{"formula": "beta-ErH2", "sg": "Fm-3m", "xc": "r2SCAN meta-GGA", "atomic volume [A^3/atom]": 11, "measured": "volume = 11.20 Å³/atom (diffraction)"}
{"formula": "BiIn2SbTe6", "sg": "Cm", "xc": "r2SCAN+D3(BJ)", "atomic volume [A^3/atom]": 33}
{"formula": "Zr4CN2", "sg": "I-4m2", "xc": "SOGGA", "atomic volume [A^3/atom]": 14}
{"formula": "IrPdCuAl", "sg": "F-43m", "xc": "HISS", "atomic volume [A^3/atom]": 13}
{"formula": "Pb3GeSi10", "sg": "R3m", "xc": "r2SCAN meta-GGA", "atomic volume [A^3/atom]": 24}
{"formula": "GaAl3As4", "sg": "P2/m", "xc": "r2SCAN meta-GGA", "atomic volume [A^3/atom]": 18}
{"formula": "Ba2STe", "sg": "P4/mmm", "xc": "MS2", "atomic volume [A^3/atom]": 38}
{"formula": "Zr2MoRh", "sg": "Fm-3m", "xc": "DFT-LDA", "atomic volume [A^3/atom]": 17}